First-principles data

Calculations on cubic PbTiO3 in Pm-3m (started as Pm-3m) with r2SCAN (remark: doubtful: it includes the strain energy of another functional's geometry) yield a formation energy of -2.50 eV atom⁻¹. As measured, PbTiO3 (P4mm) has a formation enthalpy of -1191 kJ/mol (single crystal, 298 K, Knudsen effusion mass spectrometry with DSC heat capacities).
With PBE+D3(BJ), we obtain for 2H-tungsten diselenide in P63/mmc (-4.5% biaxial strain in the (0001) plane) a relative change in the (0001) interplanar spacing of 1.848 %.
Calculations on B1 zinc sulfide with r2SCAN yield an atomic volume of 16.2 Å³/atom. Experimentally, ZnS (8-layer polytype, P63mc) has a volume of 19.71 Å³/atom (diffraction).
Calculations on Mn5SbO12 in C2/m (+3.6% biaxial strain in the (001) plane, other dimensions held) with PBE+D3(BJ) yield a total magnetic moment per atom of 0.78 μB per atom.
Calculations on NbBiSr2Te6 in P-3m1 with MACE-MPA-0 (machine-learned potential) yield a lowest optical phonon frequency at Γ (imaginary shown as negative) of -52.32 1/cm.
Calculations on PdAuSn8 in C222 (+2% biaxial strain in the (001) plane) with r2SCAN yield an atomic volume of 25.2 Å³/atom.
With PET-OMat-S (machine-learned potential), we obtain for C15 Fe2Zr a formation energy of -0.29 eV atom⁻¹. Measurements on Fe2Zr (Fd-3m) find a formation enthalpy of -75 kJ/mol (298.15 K, value recommended from a review of earlier thermodynamic measurements).
Calculations on HgBeS2 in P4/mmm with PET-MAD-S 1.6 (machine-learned potential) yield a lowest optical phonon frequency at Γ (imaginary shown as negative) of -368.5 1/cm.
With PBEsol, we obtain for LiLaIn6 in P4/mmm (+1% uniaxial strain along [110]) (remark: doubtful: the k-mesh, or the interpolation on it, may be too coarse; without LO-TO splitting) a top zone-centre optical mode of 223 1/cm.
Calculations on BiSbSeTe2 in C2/m (C2/m order with 67% unlike pairs) with PET-OMat-S+D3(BJ) (machine-learned potential) yield an atomic volume of 30.9 Å³/atom.
With PBEsol, we obtain for AlGaP2 in P3m1 an atomic volume of 20.3 Å³/atom.
With PBE, we obtain for BaSrAl8 in Cmmm (+1.6% uniaxial strain along [100]) a lowest optical phonon frequency at Γ (imaginary shown as negative) of 53.73 1/cm.